First-principles data

Q: What does PBE give for Hf₂Ti₃C₂N₃ (R3m, No. 160) (+2.4% (0001) biaxial strain)?
A: The a-axis length is 3.209 angstrom, the lattice parameter c is 37.55 angstrom, the density ρ is 8.431 g/cm3, the ⟨dNN⟩ is 2.217 angstrom, the shortest Ti–X distance (X in the first shell) is 2.174 angstrom and the longest center-to-vertex distance in the Ti coordination polyhedron is 2.229 angstrom.

Task: estimate the r2SCAN result for forsterite (Mg₂SiO₄) (at p = 7.5 GPa).
Answer: a-axis length 9.943 angstrom, cell length b 5.858 angstrom, lattice parameter c 4.694 angstrom, density ρ 3.417 g/cm3, ⟨dNN⟩ 1.738 angstrom and shortest Mg–X distance (X in the first shell) 2.001 angstrom
In the lab, Mg2SiO4 (Pnma) shows a = 10.201, b = 5.984, c = 4.755 Å (diffraction, on the paper's own axes). In the lab, Mg2SiO4 (forsterite, Pnma) at ambient pressure shows a density of 3.22 g/cm³ (theoretical density).

Q: What does PBE give for CoFe₃B₂ (Fmm2, No. 42) (+1.6% uniaxial strain parallel to [010])?
A: The a-axis length is 4.194 angstrom, the cell length b is 7.199 angstrom, the lattice parameter c is 7.121 angstrom, the density ρ is 7.665 g/cm3, the ⟨dNN⟩ is 2.138 angstrom and the shortest Co–X distance (X in the first shell) is 2.161 angstrom.

Q: What does PBEsol give for Al₂GaIn₃Sb₆ (Cm, No. 8) (-0.8% (100) biaxial strain)?
A: The a-axis length is 14.91 angstrom, the cell length b is 4.449 angstrom, the lattice parameter c is 12.55 angstrom, the density ρ is 5.274 g/cm3, the ⟨dNN⟩ is 2.692 angstrom and the shortest Ga–X distance (X in the first shell) is 2.643 angstrom.

Task: estimate the PBE result for SrCaMoWO8 (I-4) (+1% biaxial strain in the (001) plane).
Answer: a-axis length 5.457 angstrom, lattice parameter c 11.74 angstrom, density ρ 5.089 g/cm3, ⟨dNN⟩ 1.922 angstrom, shortest Sr–X distance (X in the first shell) 2.574 angstrom and longest center-to-vertex distance in the Sr coordination polyhedron 2.646 angstrom

Q: What does PBE give for Li4AgBr5 (I4/mmm) (at 2 GPa)?
A: The a-axis length is 3.899 angstrom, the lattice parameter c is 27.48 angstrom, the density ρ is 4.255 g/cm3, the ⟨dNN⟩ is 2.676 angstrom, the shortest Br–X distance (X in the first shell) is 2.647 angstrom and the longest center-to-vertex distance in the Br coordination polyhedron is 2.900 angstrom.

Task: estimate the PBEsol result for Zr4CP4 (I4/mmm) (-0.75% biaxial strain in the (001) plane).
Answer: a-axis length 4.551 angstrom, lattice parameter c 20.38 angstrom, density ρ 3.941 g/cm3, ⟨dNN⟩ 2.432 angstrom, shortest Zr–X distance (X in the first shell) 2.276 angstrom and longest center-to-vertex distance in the Zr coordination polyhedron 2.531 angstrom

Q: What does PBEsol give for Pt4GeSi3 (Pm) (-1% uniaxial strain along [100])?
A: The a-axis length is 5.573 angstrom, the cell length b is 3.644 angstrom, the lattice parameter c is 5.974 angstrom, the density ρ is 12.83 g/cm3, the ⟨dNN⟩ is 2.426 angstrom and the shortest Ge–X distance (X in the first shell) is 2.498 angstrom.

Task: estimate the PBE result for SnCdMg₂O₄ (P4mm, No. 99).
Answer: a-axis length 3.961 angstrom, lattice parameter c 7.779 angstrom, density ρ 4.677 g/cm3 and ⟨dNN⟩ 2.089 angstrom

Task: estimate the PBE result for PbSrBa₂O (P4/mmm, No. 123) (+3.6% (001) biaxial strain).
Answer: a-axis length 5.704 angstrom, lattice parameter c 5.139 angstrom, density ρ 5.815 g/cm3, ⟨dNN⟩ 2.936 angstrom, shortest Pb–X distance (X in the first shell) 3.839 angstrom and longest center-to-vertex distance in the Pb coordination polyhedron 4.033 angstrom

Q: What does PBE+U give for FeB4O7 (Cmcm)?
A: The a-axis length is 10.93 angstrom, the cell length b is 6.653 angstrom and the lattice parameter c is 5.233 angstrom.
Measurements on FeB4O7 (Cmcm) find a = 10.883 Å (single crystal, single-crystal diffraction, on the paper's own axes).

Task: estimate the r2SCAN result for Nb5Se4 (I4/m).
Answer: a-axis length 9.939 angstrom, lattice parameter c 3.446 angstrom, density ρ 7.614 g/cm3 and ⟨dNN⟩ 2.637 angstrom
In the lab, it shows a = 9.868, c = 3.447 Å (Ti5Te4 type, single crystal, single-crystal X-ray diffraction).